r2SCAN predicts that monoclinic CuCo6 (space group C2/m) has a V/N of 10.9 A^3/atom.

Stillinger-Weber (force field) gives orthorhombic Zn6Se4TeS (space group C222) a V/N of 23.3 A^3/atom.

As measured, Ca (Fm-3m) has a volume of 43.63 Å³/atom (299 K, diffraction). r2SCAN gives hcp Ca a V/N of 43.4 A^3/atom.

PET-MAD-S 1.6 (machine-learned potential) gives orthorhombic GaAl5Ag2Ca2 (space group Amm2) a V/N of 20.3 A^3/atom.

rVV10 predicts that triclinic Ga2Te5 (space group P-1) (remark: doubtful: it relaxed to a cell whose proportions differ from the given one's by over 8%) has a V/N of 32.9 A^3/atom.

HSE06 predicts that wurtzite MgSe (space group P6_3mc) has a V/N of 26.3 A^3/atom.

PBEsol predicts that tetragonal GaPdLa2 (space group P4/mmm) has a V/N of 24.7 A^3/atom.

r2SCAN gives Ag2CdSiS4 (space group I-42m) a V/N of 22.3 A^3/atom.

PET-OMat-S (machine-learned potential) predicts that cubic Pt3NiTa4Si4 (space group P-43m) has a V/N of 17.2 A^3/atom.

HSE06 gives monoclinic Cu3Ca2SrO6 (space group C2/m) a V/N of 12.2 A^3/atom.

PBEsol predicts that tetragonal ZrScTe (space group P4/nmm) has a V/N of 22.0 A^3/atom.

PBEsol predicts that OsIn3 (space group P42/mnm) has a V/N of 22.2 A^3/atom.

MACE-MPA-0 (machine-learned potential) predicts that trigonal NiCo2Si3 (space group P-3m1) has a V/N of 10.7 A^3/atom.

PBEsol gives monoclinic Ag2Y2TeS3 (space group Cm) a V/N of 22.6 A^3/atom.

SevenNet-0 (machine-learned potential) gives orthorhombic Ni3CoTi4 (space group Amm2) a V/N of 13.6 A^3/atom.

PET-MAD-S 1.6 (machine-learned potential) predicts that orthorhombic Au3Ag5Hf2 (space group Amm2) has a V/N of 18.2 A^3/atom.